First-principles data

C16H10ZnN4O2 (P-1) was studied in PET-OMAD-S+D3(BJ) (machine-learned potential) (remark: doubtful: it relaxed to a cell whose proportions differ from the given one's by over 8%), where its atomic volume equals 9.5 Å3/atom.
Within PET-OMat-S (machine-learned potential), AlGaIn2Sc8 (Imm2) (+1.5% biaxial strain in the (100) plane) is found to have an atomic volume of 22.6 Å3/atom.
Within rev-vdW-DF2, β-cristobalite O2Si (I-42d) is found to have an atomic volume of 14.4 Å3/atom. Experimentally, O2Si (P3221) has a volume of 12.55 Å³/atom (diffraction).
MgSe2Zn (P1) was studied in PET-OMAD-S (machine-learned potential), where its atomic volume equals 24.2 Å3/atom.
Co2IrMo4Rh (P4/mmm) was studied in mBEEF, where its atomic volume equals 13.4 Å3/atom.
Al4HfIr5 (P4/mmm) was studied in r2SCAN, where its atomic volume equals 14.2 Å3/atom.
CMn2 (I4/mcm) was studied in r2SCAN, where its atomic volume equals 9.5 Å3/atom.
Within SCAN+rVV10, Te5Zr (Cmcm) (-3% biaxial strain in the (001) plane) is found to have an atomic volume of 32.1 Å3/atom.
Within OFR2, GaPd3 (P6_3/mmc) is found to have an atomic volume of 14.4 Å3/atom.
Cd3SbBr3 (Pm) was studied in PBEsol, where its atomic volume equals 36.4 Å3/atom.
Hf2S4Se2Sn (P3m1) (-0.75% biaxial strain in the (0001) plane) was studied in r²SCAN+rVV10, where its atomic volume equals 23.3 Å3/atom.
Within SevenNet-0 (machine-learned potential), Cu3IrMg4 (P4/mmm) is found to have an atomic volume of 15.4 Å3/atom.